- periclase (magnesium monoxide): r²SCAN cell volume per atom 9 Å3/atom [experimental value: volume = 9.35 Å³/atom (300 K, diffraction)]
- Mg-Hg compound Mg2Hg (P4/nmm): revTPSS heat of formation -0.2 eV per atom [experimental value: Mg2Hg (phase not stated): formation enthalpy = -79.9 kJ/mol (298 K, Knudsen effusion mass spectrometry)]
- Mg7Ti9N16 (P2/m): r²SCAN computed band gap E_g 0.0 eV
- manganese cobalt boride Mn2CoB (Pnma): r²SCAN heat of formation -0.2 eV per atom
- GaAlTe2 (R3m): r2SCAN+rVV10 shear modulus G 16 GPa, Young's modulus 41 GPa
- BiNiO3 (bismuth nickel oxide) (P21/c): r²SCAN heat of formation -1.1 eV per atom
- sodium aluminum titanium oxide NaAlTi7O16 (Pmm2): B3LYP ρ 3.09 g/cc, energy above the convex hull of competing phases 79 meV per atom
- AlRhSe3 (Pnma), temperature: 300: Boltzmann equation in PET-MAD, on a structure that the potential relaxed and DFT didn't fractional contribution of the wave-like channel to κ_ph at T = 300 K from the BTE using a machine-learning potential (MLP) 1.00 %, τ_4ph⁻¹/τ_tot⁻¹ for heat-carrying phonons at T = 300 K (machine-learned potential, Boltzmann equation) 5.0 %, phonon mean free path at 50% cumulative lattice thermal conductivity at 300 K (BTE, machine-learning potential) 66.7 nm, lattice thermal conductivity κ_a at 300 K (Boltzmann transport, ML potential) 4.80 W/m-K, κ_ph,b (300 K, MLIP + BTE) 22.65 W/m-K, κ_ph ∥ c (300 K, BTE, ML potential) 4.98 W/m-K
- TeSe2 (R-3m): r2SCAN+rVV10 ρ 5.64 g/cc, energy of cohesion 2.63 eV per atom
- BaGe2As2 (P42mc), temperature: 300, bands: hse06, carriers: electrons, doping: 19: strained cells' levels (r2SCAN, without spin-orbit coupling) electron DP constant 0.8 eV
- HfTaO3N (P21): r2SCANh cell volume per atom 11 Å3/atom
- magnesium beryllium sulfide MgBeS2 (I-42d), temperature: 300: HSE κ_L,c (300 K, BTE, HSE06) 21.69 W/m-K
- MgAs2O6 (P-31m): r²SCAN heat of formation -1.8 eV per atom
- SiBCP (P3m1), carriers: electrons: PBEsol, with HSE06's band energies μ_n from full matrix elements, maximum over axes 2000 cm² V⁻¹ s⁻¹, μ_n in the basal plane of a hexagonal, trigonal or tetragonal structure 1100 cm² V⁻¹ s⁻¹, c-axis electron mobility 2000 cm² V⁻¹ s⁻¹, electron weighted mobility μ_w (mobility × DOS mass^(3/2)) 610 cm² V⁻¹ s⁻¹, electron transport lifetime τ_tr 280 fs, magnitude of the thermoelectric power α for electron doping of 10¹⁸ cm⁻³ within that model 360 μV K⁻¹
- nickel gallium germanide Ni3Ga2Ge (P-6m2): GGA-PBEsol ρ 7.82 g/cc, energy above the convex hull of competing phases 5 meV per atom, electronic density of states at the Fermi level N(E_F) 0.52 per eV per atom
- HgAs2O6 (P-31m), temperature: 300: Boltzmann equation in PET-MAD, on a structure that the potential relaxed and DFT didn't fractional contribution of the wave-like channel to κ_ph at T = 300 K from the BTE using a machine-learning potential (MLP) 4.37 %, τ_4ph⁻¹/τ_tot⁻¹ for heat-carrying phonons at T = 300 K (machine-learned potential, Boltzmann equation) 4.5 %, phonon mean free path at 50% cumulative lattice thermal conductivity at 300 K (BTE, machine-learning potential) 11.1 nm, lattice thermal conductivity κ_a at 300 K (Boltzmann transport, ML potential) 10.52 W/m-K, κ_ph,b (300 K, MLIP + BTE) 10.52 W/m-K, κ_ph ∥ c (300 K, BTE, ML potential) 3.50 W/m-K
- LiNb3O8 (lithium triniobate) (P21/c), (10-2)-oriented surface: r²SCAN surface energy 1.0 J m⁻²
- WMoB4 (Pmmn), (012) surface: r²SCAN surface energy 3.1 J m⁻²
- V2Au3N (P-3m1): GGA-PBEsol net magnetization 0.0 μ_B/atom
- CsRb3Ir4Ta4O24 (P312): r²SCAN K_0 53 GPa
- magnesium vanadium oxide Mg4VO5 (I4/m): Boltzmann equation in r2SCAN+U (remark: without scattering by spins) maximum-to-minimum directional phonon thermal conductivity ratio at 300 K from r²SCAN+U 1, lattice thermal conductivity along the least conductive direction at 300 K (r2SCAN+U) 33.13 W/m-K, Tr(κ_ph)/3 at 300 K from the phonon Boltzmann equation at the r2SCAN+U level 33.58 W/m-K
- CaGa2Ge2As2 (R-3m): a fit to the RPA's screening (on r2SCAN's bands) inverse screening radius 1.20 Å⁻¹
- aluminum bismuth antimonide Al2BiSb2 (P3m1): r²SCAN heat of formation -0.2 eV per atom
- Mo8C15O8N3Cl16 (C2): r2SCAN+rVV10 ρ 3.52 g/cc, energy above the convex hull of competing phases 81 meV per atom, energy of cohesion 5.35 eV per atom, electronic density of states at the Fermi level N(E_F) 0.29 per eV per atom
- yttrium gold oxide Y3AuO (Cmcm): r²SCAN ratio of the second-largest to the largest principal plasma energy 0.91, solar absorption efficiency of a flat surface 47 %, visible light transmittance of a film 10 nm thick 37 %, Q_LSP (−ε′/ε″) at 633 nm 0.20, spectral reflectance at 633 nm 53 %, polarization contrast in reflectance at 633 nm 10 points
- wurtzite zinc monoselenide (P63mc), (10-10)-oriented surface: r2SCAN+rVV10 valence band maximum below the vacuum level 5.9 eV [experimental value: ZnSe (F-43m): ionisation energy = 6.82 eV (vacuum-cleaved surface)]
- Nd2O2(SO4) (C2/c): the Bethe-Salpeter equation (on r2SCAN's bands) E_b^BSE (lowest singlet exciton) 1.167 eV, E(first bright exciton) − E(S_1) 0.000 meV, energy difference ΔE between the first non-dark singlet state and the lowest singlet state 0.000 meV, total oscillator strength of the first bright excitonic transition 1.47 per nm³, lowest bright exciton oscillator strength for optimally polarised light 4.4 per nm³, ΔE_ST 132.1 meV
- YAlTeO6 (P312): HSE computed lowest direct bandgap 5.96 eV, computed band-gap energy (incl. SOC) 5.67 eV, ρ 5.31 g/cc, energy above the convex hull of competing phases -22 meV per atom
- CeHf2GeO8 (I-42m): HSE net magnetization 0.0 μ_B/atom
- Mg2Si2C2O3 (P-3m1): HSE computed lowest direct bandgap 3.19 eV
- sodium silver copper oxide NaAg3Cu12O8 (R-3m), (0001)-oriented surface: r2SCAN+U valence band maximum below the vacuum level 5.4 eV
- beryllium hafnium nitride Be4HfN4 (P-3m1): r2SCANh ρ 5.89 g/cc, energy above the convex hull of competing phases 251 meV per atom